At the r2SCAN meta-GGA level, hexagonal strontium gallium germanide (SrGaGe) (space group P6₃mc, No. 186) shows a net magnetic moment μ of 0.0 μB per atom.

In the lab, Cs3BP2 (C2/c) shows a volume of 36.78 Å³/atom (diffraction). According to DFT (PBE), orthorhombic Cs₃BP₂ (space group Immm, No. 71) has a V/N of 39 Å³ per atom.

According to r2SCAN+rVV10, tetragonal potassium palladium bromide (K₂PdBr₅) (space group P4/mcc, No. 124) has a formation energy from the elements of -1.2 eV/atom.

According to HSE06 hybrid DFT, triclinic DyB₃O₆ (space group P1, No. 1) (remark: 4f levels left out) has a theoretical smallest direct gap of 7.24 eV.

At the r2SCAN meta-GGA level, cubic rubidium calcium yttrium fluoride (RbCaYF₆) (space group F4̄3m, No. 216) shows a D_calc of 3.17 g cm⁻³, a formation energy ΔE_cp relative to the most competing phases of 76 meV per atom and an atomization energy per atom of 5.37 eV/atom.

According to r2SCAN meta-GGA, TiFeBe4 (space group P-3m1) has a modulus of rigidity (G) of 128 GPa and a modulus of elasticity of 290 GPa.

According to r2SCAN+rVV10, rhombohedral NaBe₂(BO₃)Cl₂ (space group R32, No. 155) has a formation energy from the elements of -2.5 eV/atom.

At the r2SCAN+U level, monoclinic potassium manganese oxide (KMn₅O₁₀) (space group P2₁/c, No. 14) shows a formation energy from the elements of -1.9 eV/atom.